Calculated properties

Task: estimate the DFT (LDA) result for LiI (space group Fm-3m) (-1.5% biaxial strain in the (001) plane).
Answer: volume 24.2 Å³/atom
Measurements on unstrained LiI (Fm-3m) find a volume of 27.00 Å³/atom (diffraction).

Task: estimate the DFT (LDA) result for CsCl-type HfRu.
Answer: volume 16.1 Å³/atom
In the lab, it shows a volume of 16.90 Å³/atom (diffraction).

Task: estimate the SevenNet-l3i5 (machine-learned potential) result for zinc blende ZnTe.
Answer: volume 29.6 Å³/atom
As measured, it has a volume of 28.22 Å³/atom (diffraction).

Q: What does PET-OMat-S (machine-learned potential) give for HfZr2TiN4 (space group P4/mmm)?
A: The volume is 11.5 Å³/atom.

Task: estimate the PET-MAD-S 1.6 (machine-learned potential) result for antifluorite dirubidium telluride.
Answer: volume 51.6 Å³/atom

Q: What does DFT-r2SCAN give for B2 MgLa (space group Pm-3m)?
A: The volume is 31.4 Å³/atom.
As measured, it has a volume of 31.29 Å³/atom (diffraction).

Q: What does DFT-PBEsol give for sodium indate (space group R-3m, rhombohedral) (-1.5% strain applied along the [0001] axis)?
A: The volume is 12.3 Å³/atom.

Q: What does DFT (LDA) give for PtCuAl (space group Imm2, orthorhombic)?
A: The volume is 13.1 Å³/atom.

Q: What does optB88-vdW give for CaAl2Si2 (space group P-3m1)?
A: The volume is 21.1 Å³/atom.
Experiment gives it a volume of 21.11 Å³/atom (diffraction).

Task: estimate the GFN1-xTB (tight binding) result for 2H-germanium carbide (pressurized to 4.5 GPa).
Answer: volume 12.1 Å³/atom

Task: estimate the DFT-PBEsol result for WC-type NbN (space group P-6m2) (-1% uniaxial strain along [11-20]).
Answer: volume 10.6 Å³/atom
Experimentally, unstrained NbN (P-6m2) has a volume of 10.44 Å³/atom (diffraction).

Task: estimate the r2SCAN+rVV10 result for hexagonal dilithium peroxide (space group P6_3/mmc, hexagonal).
Answer: volume 7.8 Å³/atom
As measured, it has a volume of 8.37 Å³/atom (diffraction).